Simulation summary

Crystal, Space group, Method, Result, observed
YInF6, "Amm2, No. 38", r²SCAN+rVV10, "m*_DOS,e 0.63 m_e; minimum directional electron effective mass 0.53 m_e; largest principal value of the conduction-band effective mass tensor 0.81 m_e; energy separation to the next conduction band at the CBM 4.16 eV; hole density-of-states effective mass 10.08 m_e; smallest principal effective mass of holes 5.75 m_e", -
ErCuSb2, "P4/nmm, No. 129", DFT (r2SCAN), density 8.81 g cm⁻³; energy above the convex hull of competing phases 14 meV/atom; Fermi-level density of states 0.30 per eV per atom, -
cadmium(II) iodate (Cd(IO3)2), "C2/c, No. 15", DFT (r2SCAN), density 5.64 g cm⁻³; energy above the convex hull of competing phases 34 meV/atom; cohesion energy 2.85 eV/atom, Cd(IO3)2 (phase not stated): density = 6.43 g/cm³ (298 K)
CsCaAs, P63/mmc, r²SCAN+rVV10, net magnetic moment μ 0.00 μB per atom, -
HSi–Si(CH3) dimer structure (ε = +1%), -, DFT (PBE), energy cost of strain and steric crowding 0.09 eV per dimer; E_ion 4.07 eV, -
SrNiF6, "R-3m, No. 166", DFT (r2SCAN), density 4.48 g cm⁻³; energy above the convex hull of competing phases -137 meV/atom; cohesion energy 4.21 eV/atom, -
LiBiCdCl6, "R3, No. 146", r²SCAN+rVV10, formation energy per atom -1.48 eV/atom, -
RbNaTiO3, "Cmcm, No. 63", DFT (r2SCAN), computed Eg 4.08 eV, -
CsBeBN2, "P1, No. 1", r²SCAN+rVV10, net magnetic moment μ 0.00 μB per atom, -
BiInF8, P6222, r²SCAN+rVV10, "m*_DOS,e 0.84 m_e; minimum directional electron effective mass 0.66 m_e; largest principal value of the conduction-band effective mass tensor 0.99 m_e; energy separation to the next conduction band at the CBM 0.86 eV; hole density-of-states effective mass 16.83 m_e; smallest principal effective mass of holes 9.26 m_e", -
Th2PtSnGe2, "Imm2, No. 44", r²SCAN+rVV10, net magnetic moment μ 0.00 μB per atom, -
CsAu(IO3)4, "C2, No. 5", DFT (r2SCAN), computed Eg 2.59 eV, band gap = 2.6 eV